crystal & symmetry & system & method & result & experimental value \\
\hline
scheelite ZrGeO4 & - & - & r2SCAN & a-axis lattice constant 4.879 Å; length of lattice vector c 10.59 Å; volumetric mass density 6.004 g/cm³; mean nearest-neighbour (NN) spacing 1.837 Å; shortest Zr nearest-neighbour distance 2.145 Å; longest Zr–neighbour distance in the first coordination sphere 2.275 Å & a = 4.87, c = 10.57 Å (scheelite type) \\
Ti2Mo5Co & Pmmm & +3% uniaxial strain along [100] & PBEsol & a-axis lattice constant 3.205 Å; lattice constant b 4.334 Å; length of lattice vector c 8.547 Å; volumetric mass density 8.873 g/cm³; mean nearest-neighbour (NN) spacing 2.626 Å; shortest Co nearest-neighbour distance 2.596 Å & - \\
monoclinic C12H12S4 & P2_1/c & at p = 1 GPa & r2SCAN+D3(BJ) & a-axis lattice constant 6.132 Å; lattice constant b 13.61 Å; length of lattice vector c 12.70 Å; volumetric mass density 1.787 g/cm³; mean nearest-neighbour (NN) spacing 1.238 Å; shortest C nearest-neighbour distance 1.088 Å & - \\
monoclinic Mn3Pd5 & P2/m & - & PBEsol & a-axis lattice constant 5.399 Å; lattice constant b 3.883 Å; length of lattice vector c 5.400 Å; volumetric mass density 10.23 g/cm³; mean nearest-neighbour (NN) spacing 2.665 Å; conventional unit-cell parameter β 92.49 deg & - \\
rhombohedral HfZr2Co9 & R-3m & - & r2SCAN & a-axis lattice constant 4.725 Å; length of lattice vector c 23.50 Å; volumetric mass density 9.772 g/cm³; mean nearest-neighbour (NN) spacing 2.444 Å; shortest Hf nearest-neighbour distance 2.728 Å; longest Hf–neighbour distance in the first coordination sphere 3.240 Å & - \\
trigonal SiBi4Se7 & P-3m1 & - & r2SCAN+rVV10 & a-axis lattice constant 4.091 Å; length of lattice vector c 22.77 Å; volumetric mass density 7.128 g/cm³; mean nearest-neighbour (NN) spacing 2.847 Å; shortest Si nearest-neighbour distance 2.783 Å; longest Si–neighbour distance in the first coordination sphere 2.783 Å & - \\
RuIn3 & P42/mnm & -0.75% biaxial strain in the (110) plane & HSE06 & a-axis lattice constant 6.998 Å; length of lattice vector c 7.211 Å; volumetric mass density 8.380 g/cm³; mean nearest-neighbour (NN) spacing 2.658 Å; shortest In nearest-neighbour distance 2.635 Å; longest In–neighbour distance in the first coordination sphere 2.765 Å & unstrained RuIn3 (P42/mnm): a = 7.003, c = 7.247 Å (diffraction) \\
IrCuAl2 & Cmme & -0.8% uniaxial strain along [010] & r2SCAN & a-axis lattice constant 5.081 Å; lattice constant b 7.991 Å; length of lattice vector c 5.214 Å; volumetric mass density 9.717 g/cm³; mean nearest-neighbour (NN) spacing 2.539 Å; shortest Al nearest-neighbour distance 2.533 Å & IrCuAl2 (Cmme): a = 5.065 Å (X-ray powder diffraction, on the paper's own axes) \\
tetragonal Bi2O3 & P-42_1c & +1% (001) biaxial strain & r2SCAN & a-axis lattice constant 7.930 Å; length of lattice vector c 5.607 Å; volumetric mass density 8.779 g/cm³; mean nearest-neighbour (NN) spacing 2.123 Å; shortest O nearest-neighbour distance 2.120 Å; longest O–neighbour distance in the first coordination sphere 2.367 Å & unstrained Bi2O3 (P-421c): a = 7.739, c = 5.636 Å (diffraction); unstrained Bi2O3 (β, tetragonal, P-421c): density 9.14 g/cm³ \\
monoclinic HfZr2S3Te3 & Cm & at p = 3 GPa & r2SCAN+D3(BJ) & a-axis lattice constant 19.39 Å; lattice constant b 3.716 Å; length of lattice vector c 6.218 Å; volumetric mass density 6.243 g/cm³; mean nearest-neighbour (NN) spacing 2.625 Å; shortest Hf nearest-neighbour distance 2.466 Å & - \\
Hf2S & P63/mmc & -1.6% uniaxial strain along [1-100] & r2SCAN & a-axis lattice constant 3.346 Å; length of lattice vector c 11.78 Å; volumetric mass density 11.19 g/cm³; mean nearest-neighbour (NN) spacing 2.617 Å; shortest S nearest-neighbour distance 2.617 Å; longest S–neighbour distance in the first coordination sphere 2.628 Å & unstrained Hf2S (P63/mmc): density 11 g/cm³ (x-ray); unstrained Hf2S (hexagonal, P63/mmc): a = 3.374, c = 11.788 Å \\
trigonal NbWSi2C4 & P3m1 & - & r2SCAN & a-axis lattice constant 3.147 Å; length of lattice vector c 11.06 Å; volumetric mass density 6.669 g/cm³; mean nearest-neighbour (NN) spacing 1.939 Å & - \\
monoclinic PdPtB & P2/m & +1.5% (001) biaxial strain & r2SCAN & a-axis lattice constant 4.601 Å; lattice constant b 3.249 Å; length of lattice vector c 5.226 Å; volumetric mass density 13.28 g/cm³; mean nearest-neighbour (NN) spacing 2.121 Å; shortest B nearest-neighbour distance 2.095 Å & - \\
orthorhombic Zn2CdS3 & Cmc2_1 & - & r2SCAN & a-axis lattice constant 11.78 Å; lattice constant b 6.804 Å; length of lattice vector c 6.401 Å; volumetric mass density 4.395 g/cm³; mean nearest-neighbour (NN) spacing 2.371 Å & - \\
tetragonal Ag12CuIn3 & P4/mmm & uniaxial strain ∥ [110]: -2.4% & r2SCAN & a-axis lattice constant 4.104 Å; length of lattice vector c 16.73 Å; volumetric mass density 10.04 g/cm³; mean nearest-neighbour (NN) spacing 2.844 Å; shortest Cu nearest-neighbour distance 2.809 Å; longest Cu–neighbour distance in the first coordination sphere 2.938 Å & - \\
Bi2Si2O7 & C2/m & -0.5% biaxial strain in the (001) plane & HSE06 & a-axis lattice constant 7.033 Å; lattice constant b 9.301 Å; length of lattice vector c 4.743 Å; volumetric mass density 6.375 g/cm³; mean nearest-neighbour (NN) spacing 1.749 Å; shortest Si nearest-neighbour distance 1.624 Å & - \\
CaFeSi2 & Cmcm & at 10 GPa & PBEsol & a-axis lattice constant 3.930 Å; lattice constant b 16.44 Å; length of lattice vector c 3.760 Å; volumetric mass density 4.157 g/cm³; mean nearest-neighbour (NN) spacing 2.403 Å; shortest Fe nearest-neighbour distance 2.219 Å & - \\
monoclinic Hf2Nb2B3 & C2/m & -1% (001) biaxial strain & r2SCAN & a-axis lattice constant 10.81 Å; lattice constant b 3.364 Å; length of lattice vector c 5.705 Å; volumetric mass density 9.405 g/cm³; mean nearest-neighbour (NN) spacing 2.272 Å; shortest B nearest-neighbour distance 2.233 Å & - \\
hexagonal Hf4AlC2Te & P-6m2 & - & PBEsol & a-axis lattice constant 3.361 Å; length of lattice vector c 13.69 Å; volumetric mass density 11.07 g/cm³; mean nearest-neighbour (NN) spacing 2.449 Å & - \\
tetragonal CSe2 & P4_2/mnm & at p = 1 GPa & HSE06+D3 & a-axis lattice constant 5.377 Å; length of lattice vector c 6.050 Å; volumetric mass density 3.226 g/cm³; mean nearest-neighbour (NN) spacing 1.683 Å; shortest Se nearest-neighbour distance 1.683 Å; longest Se–neighbour distance in the first coordination sphere 1.683 Å & - \\
rhombohedral VMn2GaO6 & R3 & +1.6% (0001) biaxial strain & r2SCAN & a-axis lattice constant 5.142 Å; length of lattice vector c 13.48 Å; volumetric mass density 5.270 g/cm³; mean nearest-neighbour (NN) spacing 1.940 Å; shortest O nearest-neighbour distance 1.900 Å; longest O–neighbour distance in the first coordination sphere 2.155 Å & - \\
monoclinic Zr2SeS & C2/c & - & PBEsol & a-axis lattice constant 7.220 Å; lattice constant b 11.33 Å; length of lattice vector c 5.106 Å; volumetric mass density 6.593 g/cm³; mean nearest-neighbour (NN) spacing 2.643 Å & - \\
cubic Pt7Pd & Fm-3m & at p = 12 GPa & r2SCAN & a-axis lattice constant 7.768 Å; volumetric mass density 20.86 g/cm³; mean nearest-neighbour (NN) spacing 2.747 Å; shortest Pd nearest-neighbour distance 2.747 Å; longest Pd–neighbour distance in the first coordination sphere 2.747 Å; relative volume change -4.008 % & - \\
cubic GeTe & Fm-3m & at 8 GPa & r2SCAN & a-axis lattice constant 5.739 Å; volumetric mass density 7.036 g/cm³; mean nearest-neighbour (NN) spacing 2.869 Å; shortest Ge nearest-neighbour distance 2.869 Å; longest Ge–neighbour distance in the first coordination sphere 2.869 Å; relative volume change -11.47 % & GeTe (halite, Fm-3m) at ambient pressure: density 6.14 g/cm³; GeTe (rock salt, Fm-3m) at ambient pressure: a = 5.996 Å \\